Calculated properties

When ScInN2 [P-4m2] (+0.5% biaxial strain in the (001) plane) is calculated with PBEsol, the a-axis length is 3.511 Å, the length of lattice vector c is 4.798 Å, the ρ is 5.271 g cm⁻³, the mean nearest-neighbour distance is 2.109 Å, the shortest N nearest-neighbour distance is 2.090 Å and the first-shell N bond distance (max.) is 2.164 Å. When wurtzite InN [P63mc] is calculated with PBEsol, the a-axis length is 3.531 Å, the length of lattice vector c is 5.703 Å, the ρ is 6.947 g cm⁻³, the mean nearest-neighbour distance is 2.152 Å, the shortest N nearest-neighbour distance is 2.152 Å and the first-shell N bond distance (max.) is 2.161 Å. In the lab, it shows a = 3.533, c = 5.693 Å (hexagonal) and a density of 6.916 g/cm³ (wurtzite, X-ray density). When wurtzite AlN (-0.75% uniaxial strain along [11-20]) is calculated with PBEsol, the a-axis length is 3.114 Å, the length of lattice vector c is 4.996 Å, the ρ is 3.260 g cm⁻³, the mean nearest-neighbour distance is 1.889 Å, the shortest N nearest-neighbour distance is 1.889 Å and the first-shell N bond distance (max.) is 1.904 Å. Measurements on unstrained AlN (hexagonal, P63mc) find a density of 3.25 g/cm³ (293 K). Measurements on unstrained AlN (wurtzite, P63mc) find a = 3.112, c = 4.981 Å. We ran PBEsol on blue gold (AuIn2) and found that its a-axis length is 6.523 Å, its ρ is 10.21 g cm⁻³, its mean nearest-neighbour distance is 2.825 Å, its shortest In nearest-neighbour distance is 2.825 Å and its first-shell In bond distance (max.) is 2.825 Å. Experimentally, it has a = 6.52 Å (fluorite, 298 K) and a density of 10.3 g/cm³. When powellite (CaMoO4) is calculated with PBEsol, the a-axis length is 5.210 Å, the length of lattice vector c is 11.31 Å, the ρ is 4.329 g cm⁻³, the mean nearest-neighbour distance is 1.887 Å and the mean nearest-neighbour (NN) distance of molybdenum for a coordination number of 4 is 1.780 Å. In experiments on it, a = 5.226, c = 11.43 Å (scheelite, 298 K, X-ray diffraction) and the density is 4.28 g/cm³ (scheelite). When hcp La [P63/mmc] is calculated with PBEsol, the a-axis length is 3.658 Å, the length of lattice vector c is 5.950 Å, the ρ is 6.689 g cm⁻³ and the mean nearest-neighbour distance is 3.649 Å. Measurements on La (hexagonal, P63/mmc) find a density of 6.145 g/cm³ (293 K). When trigonal GeSi3 [P3m1] (+0.8% biaxial strain in the (0001) plane) is calculated with PBEsol, the a-axis length is 3.902 Å, the length of lattice vector c is 6.376 Å, the ρ is 3.098 g cm⁻³, the mean nearest-neighbour distance is 2.379 Å, the shortest Si nearest-neighbour distance is 2.368 Å and the first-shell Si bond distance (max.) is 2.421 Å. We ran r2SCAN on trigonal tin silicide SnSi3 [P3m1] (-1% biaxial strain in the (0001) plane) and found that its a-axis length is 3.985 Å, its length of lattice vector c is 6.709 Å, its ρ is 3.653 g cm⁻³, its mean nearest-neighbour distance is 2.412 Å, its shortest Si nearest-neighbour distance is 2.358 Å and its first-shell Si bond distance (max.) is 2.602 Å. We ran PBEsol on alpha-Sn (at 6 GPa) and found that its a-axis length is 6.306 Å, its ρ is 6.289 g cm⁻³, its mean nearest-neighbour distance is 2.731 Å, its shortest Sn nearest-neighbour distance is 2.731 Å, its first-shell Sn bond distance (max.) is 2.731 Å and its volume change is -10.42 %. In the lab, Sn (diamond structure, Fd-3m) at ambient pressure shows a = 6.489 Å. In the lab, Sn (grey, diamond, Fd-3m) at ambient pressure shows a density of 5.75 g/cm³ (298 K). When B2 YZn [Pm-3m] is calculated with PBEsol, the a-axis length is 3.520 Å, the ρ is 5.875 g cm⁻³ and the mean nearest-neighbour distance is 3.048 Å. When YZn (Pm-3m) is measured, a = 3.577 Å. We ran PBEsol on omega-phase Ti (-0.5% biaxial strain in the (0001) plane) and found that its a-axis length is 4.492 Å, its length of lattice vector c is 2.806 Å, its ρ is 4.863 g cm⁻³, its mean nearest-neighbour distance is 2.664 Å, its shortest Ti nearest-neighbour distance is 2.593 Å and its first-shell Ti bond distance (max.) is 2.949 Å. When unstrained Ti (phase not stated) is measured, the density is 4.51 g/cm³ (100 K). When unstrained Ti (ω, hexagonal, P6/mmm) is measured, a = 4.625, c = 2.813 Å (298 K). When antiperovskite Sr3NSb [Pm-3m] is calculated with PBEsol, the a-axis length is 5.131 Å, the ρ is 4.900 g cm⁻³, the mean nearest-neighbour distance is 2.778 Å, the shortest Sr nearest-neighbour distance is 2.566 Å and the first-shell Sr bond distance (max.) is 2.566 Å. As measured, it has a = 5.173 Å (Guinier powder XRD).